[DFT-LDA] MnRhPd6 [P4/mmm] (remark: doubtful): DOS within ~0.4 eV of EF = 1.367 states/eV per atom, max. atomic spin moment ms = 3.886 Bohr magnetons
[vdW-DF2] L21 AlCo2Nb, -1.5% [001] uniaxial strain: net magnetic moment μ = 0.50 μB/atom; vs observed: unstrained AlCo2Nb (Fm-3m): saturation moment per atom 0.3375 μB
[HSE] GaZnU [P6_3/mmc] (remark: doubtful): mean atomic volume = 18.9 Å^3/atom
[r²SCAN] WCo3 [Pm-3n]: density = 12.64 g/cc, mean NN distance = 2.347 Å, cell length a = 4.559 Å, average distance from the Co site to its 14 nearest neighbors = 2.649 Å
[HSE] Mg3Hg2SSe4 [R3m], +1.6% [0001] uniaxial strain: theoretical direct band gap = 1.029 eV, strain energy = 1.201 meV atom⁻¹, uniaxial stress (tension positive) = 1.055 GPa
[HSE06+D3(BJ)] C12H12N2Te2 [P-1], pressurized to 2 GPa (remark: doubtful: the cell isn't fully relaxed): theoretical direct band gap = 1.955 eV, reciprocal of the direction-averaged inverse hole effective mass = 0.934 m0
[r²SCAN] SnAg4Sb [P4mm]: lowest optical-branch frequency at the BZ center (negative for an imaginary mode) = 45.49 cm^-1
[GGA-PBEsol] Bi2RuLiO6 [R3] (remark: not the ground state): max. atomic spin moment ms = 1.624 Bohr magnetons
[r²SCAN] Sc3Hf2TaCo6 [Cmmm]: ΔHf = -0.37 eV/atom
[GGA-PBEsol] thortveitite-type Mn2As2O7, spins antiparallel between neighbouring (001) planes: max. atomic spin moment ms = 4.335 Bohr magnetons, total energy relative to the ferromagnetically initialized calculation = -20.58 meV per Mn atom
[HSE] CrB-type ScSi, ε_biax = +2% in the (100) plane: theoretical band gap = 0.00 eV; vs observed: unstrained ScSi (Cmcm): band gap 0 eV (metallic, no gap)
[r²SCAN] SnCdPb2S4 [Pmm2]: mean atomic volume = 24.5 Å^3/atom
[r²SCAN] ZnCu [Pmmn]: DOS within ~0.2 eV of EF = 0.256 states/eV per atom
[PBEsol+SOC] VRuFe2 [P4/mmm]: DOS within ~0.2 eV of EF = 1.061 states/eV per atom, max. atomic spin moment ms = 1.244 Bohr magnetons, highest atom-resolved orbital moment mL in absolute value = 0.040 Bohr magnetons
[GGA-PBEsol] Sr2ZnO2I2 [C2/m] (remark: without LO-TO splitting): maximum zone-center phonon frequency (no LO-TO splitting) = 647 cm^-1
[rev-vdW-DF2] NbTa2SbO10 [Pm] (remark: doubtful): reciprocal of the direction-averaged inverse hole effective mass = 4.253 m0